According to HSE, an As-for-S substitution (AsS) (site 3 of 3) in ordered PbS0.5Se0.5 (No. 8) (16.7% As doping) (remark: doubtful: the k-mesh, or the interpolation on it, may be too coarse) has a computed width of the largest electronic gap close to EF of 0.564 eV. In the lab, undoped PbS0.5Se0.5 (alloy, Fm-3m) shows a band gap of 0.33 eV (300 K).

According to HSE06+D3, an Al-for-Ga substitution (AlGa) in GaS (gallium(II) sulfide) (No. 166) (12.5% Al doping) has a computed width of the largest electronic gap close to EF of 2.553 eV and a computed energy gap between occupied and unoccupied states of 2.553 eV. Experiment gives GaS (3-layer polytype, R-3m) a band gap of 2.55 eV (film, room-temperature photoluminescence).

At the HSE level, a Sb-for-S substitution (SbS) (next to 4 Zn) in CdZn3S3Se (No. 38) (1 out of 12) shows a computed width of the largest electronic gap close to EF of 1.470 eV and a computed energy gap between occupied and unoccupied states of 0.000 eV.

At the r²SCAN level, a Li-for-Cu substitution (LiCu) in hexagonal β-CuCNS (1 out of 8) shows a computed width of the largest electronic gap close to EF of 2.310 eV and a computed energy gap between occupied and unoccupied states of 2.310 eV. Experimentally, undoped CuCNS (P63mc) has a band gap of 3.6 eV.

At the HSE level, an Al-for-In substitution (AlIn) (next to 2 As and 2 P) in In2Ga5P6As (No. 1) (1 out of 4) shows a computed width of the largest electronic gap close to EF of 2.147 eV and a computed energy gap between occupied and unoccupied states of 2.147 eV.

At the HSE level, a Ni-for-Ge substitution (NiGe) in β-germanium nitride (1 out of 18) (remark: doubtful) shows a computed width of the largest electronic gap close to EF of 1.039 eV.

At the HSE level, a neutral Ca monovacancy (VCa) in Ba2CaAg2S4 (No. 12) (36-atom supercell) shows a computed width of the largest electronic gap close to EF of 2.485 eV and a computed energy gap between occupied and unoccupied states of 0.000 eV.

According to r²SCAN, a neutral Ga-on-As antisite defect (GaAs) (site 3 of 4) in Ga6AlAs7 (No. 44) (28-atom supercell) has a computed width of the largest electronic gap close to EF of 0.264 eV and a computed energy gap between occupied and unoccupied states of 0.000 eV.

At the GW (G₀W₀@r2SCAN) level, Mg substituting for Zn (site 2 of 3) in CdZn3O4 (Pm) (1 in 12) shows a computed width of the largest electronic gap close to EF of 1.746 eV and a computed energy gap between occupied and unoccupied states of 1.746 eV. As measured, CdZn3O4 (alloy, P63mc) has a band gap of 2.46 eV (film, near-band-edge luminescence).

According to HSE, a Ti-for-Mg substitution (TiMg) in normal spinel magnesium aluminate (1 out of 8) has a computed width of the largest electronic gap close to EF of 5.172 eV, a computed energy gap between occupied and unoccupied states of 1.940 eV, a total spin magnetic moment of the cell of 2 μB and a largest atomic spin magnetic moment of 1.438 μB.

At the r²SCAN level, a Ca-for-Sn substitution (CaSn) in cubic barium stannate (1 out of 8) shows a computed width of the largest electronic gap close to EF of 2.498 eV and a computed energy gap between occupied and unoccupied states of 0.000 eV. In experiments on undoped BaSnO3 (perovskite, Pm-3m), the band gap is 3.1 eV.

According to HSE, a Co-for-Te substitution (CoTe) in InSiTe3 (No. 162) (1 out of 18) has a computed width of the largest electronic gap close to EF of 0.336 eV, a computed energy gap between occupied and unoccupied states of 0.336 eV, a total spin magnetic moment of the cell of 1 μB and a largest atomic spin magnetic moment of 1.806 μB.

At the HSE level, a Zn-for-Al substitution (ZnAl) (site 2 of 3) in InGaAl3N5 (No. 8) (1 out of 9) shows a computed width of the largest electronic gap close to EF of 3.004 eV and a computed energy gap between occupied and unoccupied states of 0.000 eV.

At the GGA-PBEsol level, a neutral H interstitial defect (H_{i}) in SnTiF6 (No. 15) (48-atom supercell) shows a computed width of the largest electronic gap close to EF of 2.857 eV and a computed energy gap between occupied and unoccupied states of 0.000 eV.

According to r²SCAN, Rh substituting for Co in a sheet of CoAlCl6 (1 in 4) has a computed width of the largest electronic gap close to EF of 1.855 eV and a computed energy gap between occupied and unoccupied states of 1.855 eV.

At the GGA-PBEsol level, a neutral Sb vacancy (3-fold site) in Sr2Mg2Sb3 (P-1) (28-atom cell) (remark: doubtful: the moment doesn't fit the electron count, so bands are partly filled on this k-mesh) shows a computed width of the largest electronic gap close to EF of 0.298 eV and a computed energy gap between occupied and unoccupied states of 0.000 eV.

At the r²SCAN level, a Ba-for-Sr substitution (BaSr) in orthorhombic strontium hafnate (No. 62) (1 out of 8) shows a computed width of the largest electronic gap close to EF of 4.698 eV and a computed energy gap between occupied and unoccupied states of 4.698 eV. In experiments on SrHfO3 (Pnma), the band gap is 6.1 eV (film, spectroscopic ellipsometry).

According to r²SCAN, Ag4TeO4S (No. 198) has a computed width of the largest electronic gap close to EF of 1.270 eV and a computed energy gap between occupied and unoccupied states of 1.270 eV.

According to mBJ, a Pb-for-Ag substitution (PbAg) in CaAg2C2O6 (No. 148) (1 out of 8) has a computed width of the largest electronic gap close to EF of 1.814 eV and a computed energy gap between occupied and unoccupied states of 1.601 eV.

According to HSE12, Na2GeHfSe4 (No. 10) has a computed width of the largest electronic gap close to EF of 1.059 eV and a computed energy gap between occupied and unoccupied states of 1.059 eV.

At the RS-DDH level, a neutral Cl monovacancy (VCl) (4-fold site) in KMgCl3 (potassium magnesium chloride) (No. 127) (40-atom supercell) shows a computed width of the largest electronic gap close to EF of 4.458 eV, a computed energy gap between occupied and unoccupied states of 2.552 eV, a total spin magnetic moment of the cell of 1 μB and a largest atomic spin magnetic moment of 0.060 μB.

According to DD-RSH-CAM, Zr2SnPtS8 (No. 164) has a computed width of the largest electronic gap close to EF of 1.250 eV and a computed energy gap between occupied and unoccupied states of 1.250 eV.

According to HSE, a neutral Pb monovacancy (VPb) (next to 2 Se and 4 Te) in Pb7S2Se2Te3 (No. 2) (28-atom supercell) has a computed width of the largest electronic gap close to EF of 1.114 eV and a computed energy gap between occupied and unoccupied states of 0.000 eV.

According to r2SCAN0, Ti substituting for Sc (site 3 of 5) in Sc5InGaN7 (R3m) (20% Ti) has a computed width of the largest electronic gap close to EF of 0.720 eV and a computed energy gap between occupied and unoccupied states of 0.000 eV.